First-principles data

r2SCAN gives Al2B2PN3 (space group P3m1) (remark: doubtful: it includes the strain energy of another functional's geometry) an energy of mixing from AlBN2 and AlBP2 in the P3m1 structure of -14.54 meV/atom.
HSE06 predicts that an As-for-Te substitution in a sheet of Sb₂Se₂Te (14.3% As doping) has an ionization energy of 5.87 eV.
r2SCAN gives monoclinic HfO₂(0 1 0) (space group P2₁/c) (film thickness 10.3 Å) an electron affinity of 1.51 eV. When HfO2 (phase not stated) is measured, the electron affinity is 2.5 eV.
PBE predicts that C38-type MnAlGe(1 0 0) (film thickness 9.7 Å) has a computed band gap of 0.00 eV. In the lab, bulk MnAlGe (P4/nmm) shows a band gap of 0 eV (metallic, no gap).
LDA gives an In-for-Si substitution (site 1 of 3) in monoclinic ordered Sn₀.₂₅Si₀.₂₅Ge₀.₅ (space group Pm) (substituted fraction x = 1/6) (remark: doubtful) a substitution energy of 0.45 eV.
r2SCAN predicts that orthorhombic IrPt(0 1 0) (space group Pmmn) (film thickness 11.6 Å) has a density of states within about 0.2 eV of the Fermi level of 1.341 states/eV per atom.
PBEsol predicts that rhombohedral YAlO₃(112̄0) (space group R3̄c) (film thickness 7.9 Å) has an electron affinity of 2.51 eV.
LDA predicts that Au4Cu (space group C2/m) has a density of states within about 0.2 eV of the Fermi level of 0.289 states/eV per atom.
PBEsol gives hexagonal Zr₆AlSiC₄ (space group P6̄m2) a lattice constant a of 3.309 Å and a lattice constant c of 19.24 Å.
PBEsol gives tetragonal Cr₃MnGaAl(1 1 0) (space group P4mm) (film thickness 8.2 Å) (remark: doubtful) a mean distance to the nearest neighbour of 2.323 Å, a distance between the film's outermost nuclei of 6.879 Å and a shortest distance between two atoms of 2.183 Å.
LDA predicts that trigonal ordered Hf₀.₆Ti₀.₄Se₁.₂Te₀.₈ (space group P3m1) has a density of states within about 0.4 eV of the Fermi level of 0.300 states/eV per atom.
WC gives fluorite-type PtSn₂(1 1 1) (space group Fm3̄m) (film thickness 7.4 Å) a computed band gap of 0.00 eV.
PBE predicts that hexagonal Ti (space group P6/mmm) has a volume of 17.2 Å³/atom. When Ti (P63/mmc) is measured, the volume is 17.66 Å³/atom (diffraction).
PET-OMat-S+D3(BJ) (machine-learned potential) predicts that Ge substituting for Al (site 3 of 3) in Tl3Al3Se5Te (space group Cm) (1 in 9) has a substitution energy of 1.15 eV.
HSE06@PBE gives rhombohedral BaPbS₂(112̄0) (space group R3̄m) (film thickness 4.3 Å) an ionization energy of 4.69 eV.
PBEsol predicts that a neutral In antisite on the Ga site in orthorhombic InGaZnO₄ (space group Imma) (pure-element reservoirs, 28-atom supercell) has a formation energy of 1.01 eV.
HSE06 gives the (100) surface of Zn5S4Te (space group I-4m2) (3.9 Å film) (remark: doubtful: the cells may differ in a second way, such as a distortion that only some of them made, so their differences needn't come from the stated change) an electron affinity of 2.72 eV.
r2SCAN predicts that oP10-FeB₄(0 1 0) (film thickness 5.3 Å) (remark: doubtful: it includes the strain energy of another functional's geometry) has a surface energy of 3.95 J/m2.
PBEsol predicts that the (010) surface of FeNiB (space group Ima2) (5.0 Å film) has a work function of 4.08 eV.
PBEsol predicts that a Zr-for-Ti substitution (site 1 of 2) in rhombohedral Ti₂Ni₂AlSb (space group R3m) (substituted fraction x = 1/8) has a substitution energy of -0.20 eV.
PBEsol gives ZrVNi4 (space group C2/m) a density of states within about 0.2 eV of the Fermi level of 0.610 states/eV per atom.
r2SCAN predicts that orthorhombic PtPdGeSi (space group Pmn2₁) has a lattice constant a of 3.589 Å, a lattice constant b of 5.724 Å and a lattice constant c of 6.092 Å.
PBEsol predicts that tetragonal NaYBi (space group I4/mmm) has a volume of 31.7 Å³/atom.
r2SCAN predicts that rhombohedral Ti₂CN(101̄0) (space group R3̄m) (film thickness 4.3 Å) has a work function of 3.99 eV.
WC predicts that Au (space group Fm-3m) has a volume of 17.4 Å³/atom. In the lab, Au (Fm-3m) shows a volume of 16.96 Å³/atom (diffraction).
PBE gives body-centered tetragonal In(0 0 1) (film thickness 4.6 Å) a mean distance to the nearest neighbour of 3.293 Å and a distance between the film's outermost nuclei of 2.197 Å.
PBE predicts that SrIn2SbP (space group P63mc) has a computed band gap of 0.24 eV.
PBEsol+D3 gives SnHgSeTe (space group R3m) (remark: doubtful: it includes the strain energy of another functional's geometry) a formation energy of -0.08 eV/atom.
LDA gives a sheet of 3R-MoSSe (space group R3m) (2 layers) a computed smallest direct gap of 1.136 eV.
LDA gives the neutral H interstitial in trigonal ordered GaTe₀.₂₅Se₀.₂₅S₀.₅ (space group P3m1) (pure-element reservoirs, 32-atom supercell) a formation energy of 1.56 eV.
PBE predicts that YLaSiGeO7 (space group P1) (remark: doubtful) has a hole mass (harmonic mean over directions) of 2.859 m_e.
PBE predicts that a S-for-N substitution in rock salt TiN (space group Fm3̄m) (substituted fraction x = 1/16) (remark: doubtful: it includes the strain energy of another functional's geometry) has a substitution energy of 2.76 eV.